* TaNiSi(10-11) surface (space group R-3m), 6.6-Å-thick slab: HSE06 hybrid DFT (remark: doubtful: it includes the strain energy of another functional's geometry) surface formation energy 2.35 J/m²
* Cd₅HgSe₆ (space group R3): DD-RSH-CAM calculated largest gap near E_F 1.572 eV, calculated HOMO-LUMO gap 1.572 eV
* YSc₂ZrSb₂(100) surface (space group I4mm), 6.2-Å-thick slab: HSE12s work function φ 3.35 eV
* FePd₂SeS (space group Ima2): PET-OMat-S (machine-learned potential) formation energy per atom -0.28 eV per atom
* HfV₂SnS₈ (space group Pm): r2SCAN+D3(BJ) mean atomic volume 20.1 A^3/atom
* rutile germania (space group P4₂/mnm), P on the Ge site, 1 in every 16 substituted: r2SCAN meta-GGA calculated largest gap near E_F 2.249 eV, calculated HOMO-LUMO gap 0.000 eV; vs experiment: undoped GeO2 (rutile, P42/mnm): band gap = 4.6 eV (single crystal, spectroscopic ellipsometry)
* UHg₂ (space group P6/mmm): DFT-LDA mean atomic volume 21.2 A^3/atom; vs experiment: volume = 23.00 Å³/atom (diffraction)
* ZrSn₂Se₆ (space group P-31m): HSE06+D3 cell parameter a 6.612 angstrom, c lattice constant 6.422 angstrom, ρ 5.480 g/cm^3, mean nearest-neighbour distance 2.700 angstrom, mean layer spacing 6.422 angstrom
* NbMo₃S₂Se₆ (space group Cm): GFN1-xTB (tight binding) (remark: doubtful: it relaxed to a cell whose proportions differ from the given one's by over 8%) N(E) within ~0.4 eV of E_F 0.363 states/eV per atom
* Co₂Pd (space group P-62m), neutral Pd monovacancy, supercell of 36 atoms: r2SCAN meta-GGA (remark: doubtful) total spin moment m_s of the cell 49.27 μ_B
* Ti₃Fe₄Ga (space group P4/mmm), neutral Fe monovacancy (8-fold site), 32-atom simulation cell, with respect to the elemental phases: HSE06 hybrid DFT (remark: doubtful: it includes the strain energy of another functional's geometry) defect formation energy 0.16 eV
* aluminum antimonide (AlSb) (space group P4₂/mnm): SOGGA (remark: doubtful: it includes the strain energy of another functional's geometry) formation energy per atom 0.05 eV per atom; vs experiment: AlSb (F-43m): formation enthalpy = -50.4 kJ/mol, or -0.261 eV/atom (298 K)
* gadolinium sesquisulfide (Gd₂S₃) (space group Pnma), (001) slab, 15.1-Å-thick slab: r2SCAN meta-GGA maximum spin magnetic moment on a single atom 6.787 μ_B
* Pd₆ZnIn₅(010) surface (space group C2/m), 13.7-Å-thick slab: DFT (PBEsol) (remark: doubtful: the k-mesh, or the interpolation on it, may be too coarse) N(E) within ~0.2 eV of E_F 0.405 states/eV per atom
* cesium chromium triiodide (CsCrI₃) (space group Pbcn), Te on the I site (site 1 of 2), 1 in every 24 substituted: HSEsol (remark: doubtful) calculated largest gap near E_F 0.803 eV, calculated HOMO-LUMO gap 0.803 eV
* selenium (Se) (space group Cmcm), (001) slab, 11.3-Å-thick slab: r2SCAN meta-GGA (remark: doubtful) N(E) within ~0.2 eV of E_F 0.304 states/eV per atom
* Be12Au (space group I4/mmm), In substituting for Au, 1 in 4: HSE06 hybrid DFT N(E) within ~0.4 eV of E_F 0.206 states/eV per atom
* Mg₂CdS₂Se (space group Cmc2₁): SCAN (remark: doubtful: it includes the strain energy of another functional's geometry) formation energy per atom -1.32 eV per atom
* La₂IrRhB₂N₂(001) surface (space group P-4m2), 22.5-Å-thick slab: MGGAC work function φ 1.70 eV
* HfIrAl₅ (space group P4/mmm), Ti on the Hf site, 1 in every 4 substituted: DFT (PBEsol) N(E) within ~0.4 eV of E_F 0.367 states/eV per atom
* HfTeSe4 (space group C2/m), sheet, 1 layer: rVV10 calculated direct band gap 1.044 eV
* Sc₂IrNi₃ (space group R-3m): HSE06 hybrid DFT incompressibility 172 GPa
* Ga₂Al₂PSb₃ (space group Pmm2): WC mean atomic volume 26.5 A^3/atom
* TiVSi₄ (space group C2/m): r2SCAN meta-GGA mean atomic volume 13.5 A^3/atom